Simulation summary

According to PBEsol, WTi5N3 (No. 156) has a N(E) within ~0.2 eV of EF of 0.660 states/eV per atom.

According to vdW-DF3-opt1, HfTaAu (P4/nmm) has a N(E) within ~0.2 eV of EF of 0.789 states/eV per atom.

According to PBEsol, silver indium diselenide (No. 166) ((11-20) in-plane biaxial strain of -1.5%) has a N(E) within ~0.2 eV of EF of 0.359 states/eV per atom, a ⟨vF⟩ of 4.803 10⁵ m/s, an E(ε) − E(0) of 3.222 meV atom⁻¹ and a direction-averaged in-plane stress σip (positive for tension) of -1.688 GPa.

At the HSE06 level, NbRuSi (No. 129) shows a N(E) within ~0.2 eV of EF of 0.568 states/eV per atom, a G_VRH of 86.65 GPa, an isotropic Young's modulus in the Voigt–Reuss–Hill (VRH) scheme of 228.0 GPa, a c11 of 256.2 GPa, a c12 of 139.1 GPa and a c13 of 185.2 GPa.

According to r²SCAN+rVV10, Ca2Mg3Pd2 (No. 12) ((001) in-plane biaxial strain of +1%) has a N(E) within ~0.2 eV of EF of 0.487 states/eV per atom, an E(ε) − E(0) of 1.052 meV atom⁻¹ and a direction-averaged in-plane stress σip (positive for tension) of 0.681 GPa.

At the HSE06 level, Cu3AsO2Se2 (C2) shows a N(E) within ~0.2 eV of EF of 0.420 states/eV per atom.

At the r²SCAN level, Zn4La (No. 139) shows a N(E) within ~0.2 eV of EF of 0.318 states/eV per atom, a direction-averaged ωp of 4.870 eV, a directionally averaged resistivity–mean free path product of 16.70 10⁻¹⁶ Ω m², a resistivity–mean free path product in the basal plane of 19.71 10⁻¹⁶ Ω m² and a ρ × λ parallel to the c axis of 12.80 10⁻¹⁶ Ω m².

At the PBEsol level, HfZrVN2 (R3m) (on the lattice of HfZrNbN2) shows a N(E) within ~0.2 eV of EF of 0.518 states/eV per atom, a direction-averaged ωp of 3.958 eV, an ωp (basal plane) of 3.263 eV, a ħω_p,c of 5.069 eV, a directionally averaged resistivity–mean free path product of 13.63 10⁻¹⁶ Ω m² and a resistivity–mean free path product in the basal plane of 18.36 10⁻¹⁶ Ω m².

At the LDA level, LaTiGaGe2 (No. 119) (remark: doubtful: the average over energy may be far from the value at the Fermi level itself, and can even change the other way) shows a N(E) within ~0.2 eV of EF of 0.690 states/eV per atom.

According to rVV10, CaYIr4 (F-43m) has a N(E) within ~0.2 eV of EF of 0.931 states/eV per atom.

At the WC level, V2Au (C2/m) (-2.4% uniaxial strain along [001]) shows a N(E) within ~0.2 eV of EF of 1.002 states/eV per atom, an E(ε) − E(0) of 2.762 meV atom⁻¹ and a uniaxial stress σ (positive in tension) of -2.418 GPa.

According to rMS-RPBEl, TiCuSiP (No. 129) (lattice parameters set to ZrCuSiP values) has a N(E) within ~0.2 eV of EF of 0.252 states/eV per atom.

At the optPBE-vdW level, Mo2CoB2 (No. 71) shows a N(E) within ~0.2 eV of EF of 0.543 states/eV per atom.

At the LAK level, TiOsTl2 (F-43m) shows a N(E) within ~0.2 eV of EF of 0.807 states/eV per atom and a ⟨vF⟩ of 3.227 10⁵ m/s.

According to HSE06, Mg3Y2La (P4/mmm) (on the lattice of Mg3Y2Sc) has a N(E) within ~0.2 eV of EF of 0.950 states/eV per atom.

At the PBEsol level, V2CuGa (No. 123) shows a N(E) within ~0.2 eV of EF of 0.887 states/eV per atom, a ⟨vF⟩ of 3.135 10⁵ m/s, a direction-averaged ωp of 5.032 eV, an ωp (basal plane) of 5.647 eV, a ħω_p,c of 3.492 eV and a directionally averaged resistivity–mean free path product of 7.797 10⁻¹⁶ Ω m².

According to PBEsol, HfSn3Zr4O2 (No. 69) has a N(E) within ~0.2 eV of EF of 0.518 states/eV per atom, a G_VRH of 52.49 GPa, an isotropic Young's modulus in the Voigt–Reuss–Hill (VRH) scheme of 136.6 GPa, a polycrystalline Poisson's ratio ν (Hill average) of 0.301, a longitudinal wave velocity of the polycrystalline aggregate of 4.762 km/s and a polycrystalline shear wave velocity of 2.541 km/s.

At the rev-vdW-DF2 level, ZrTaC2 (No. 166) shows a N(E) within ~0.2 eV of EF of 0.283 states/eV per atom and a ⟨vF⟩ of 7.285 10⁵ m/s.

According to PBEsol, gray tin (tin) (+2% biaxial (111) strain at constant perpendicular cell length) has a N(E) within ~0.2 eV of EF of 0.093 states/eV per atom, an E(ε) − E(0) of 7.545 meV atom⁻¹ and a direction-averaged in-plane stress σip (positive for tension) of 1.817 GPa.

According to r²SCAN, Ti2Se (No. 194) (lattice parameters set to Ti2Te values) has a N(E) within ~0.2 eV of EF of 0.854 states/eV per atom.

According to r²SCAN, Ta2Nb4C3 (No. 156) has a N(E) within ~0.2 eV of EF of 0.257 states/eV per atom.

According to LDA, MoSiSb (No. 129) has a N(E) within ~0.2 eV of EF of 0.714 states/eV per atom.

According to HSE03+SOC, HfCuPd3Zn (No. 160) has a N(E) within ~0.2 eV of EF of 0.405 states/eV per atom.

At the PBEsol level, D03 Fe3Ge (+2.4% [111] uniaxial strain) shows a N(E) within ~0.2 eV of EF of 0.770 states/eV per atom, a ⟨vF⟩ of 2.729 10⁵ m/s, an electron spin polarization in an energy window around EF of -20.16 %, a highest spin moment of any atom of 2.574 μ_B, an E(ε) − E(0) of 6.773 meV atom⁻¹ and a uniaxial stress σ (positive in tension) of 7.706 GPa. Experiment gives unstrained Fe3Ge (Pm-3m) an ordered moment of 2.2 μB (for Fe, magnetization and Mossbauer spectroscopy).